Calculated properties

| Compound | Symmetry | Case | expt. | Functional | Result |
|---|---|---|---|---|---|
| body-centered cubic nickel | - | - | Ni (bcc, Im-3m): saturation moment per atom 0.52 μB (film, grown on GaAs(100), thickness up to 3.5 nm) | GGA-PBE | magnetization M 0.56 μ_B/atom |
| RuCo3 | P-6m2, no. 187 | - | - | r²SCAN | mean density of states in a window of roughly ±0.2 eV centred on EF 0.985 states/eV per atom; mean magnitude of the group velocity on the Fermi surface 3.260 10⁵ m/s; near-EF spin polarization -18.56 %; largest local spin magnetic moment μ_spin 1.936 μ_B |
| ordered Mg0.25Zn0.75O | P3m1, no. 156 | +1.6% biaxial strain in (0001), no Poisson relaxation | Mg0.25Zn0.75O (alloy, P63mc): band gap 3.83 eV (film, optical absorption) | HSE06@PBE | calculated direct gap Eg,dir 2.919 eV |
| WS2 (tungsten disulfide) | - | free-standing 2D crystal, under an in-plane biaxial strain of +0.75% | - | GGA-PBEsol | valence band maximum below the vacuum level 5.78 eV |
| CoCuSi2 | Pmc21, no. 26 | - | - | MACE-MPA-0 (machine-learned potential) | volume 12.3 Å³/atom |
| PbSn | Pmma, no. 51 | - | - | LAK | volume 42.3 Å³/atom |
| Ba2YCo4O8 | Cmmm, no. 65 | - | - | MACE-MPA-0 (machine-learned potential) | softest optical mode frequency at q = 0 (negative if unstable) -42.99 cm-1 |
| ordered Hf0.5Ti0.5O2 | P21/c, no. 14 | - | Hf0.5Ti0.5O2 (orthorhombic, Pbcn): optical gap 3.42 eV (nanostructure, nanocrystalline sputtered film, allowed indirect transition, optical transmission) | HSE06 | calculated VBM–CBM gap 3.77 eV |
| ZrN (zirconium nitride) | P63/mmc, no. 194 | - | - | GGA-PBEsol | mean density of states in a window of roughly ±0.2 eV centred on EF 0.369 states/eV per atom |
| TiWO5 | Pmn21, no. 31 | +2.25% [010]/[001] shear strain | - | MACE-MPA-0 (machine-learned potential) | total energy per atom referenced to zero strain 1.192 meV/atom; stress in shear 1.236 GPa |
| 2H-tungsten diselenide | - | [0001] axis strained uniaxially by -2.4% | - | MACE-MPA-0+D3(BJ) (machine-learned potential) | softest optical mode frequency at q = 0 (negative if unstable) 23.21 cm-1 |
| NbWTe4 | - | sheet | - | r²SCAN+rVV10 | calculated VBM–CBM gap 0.00 eV |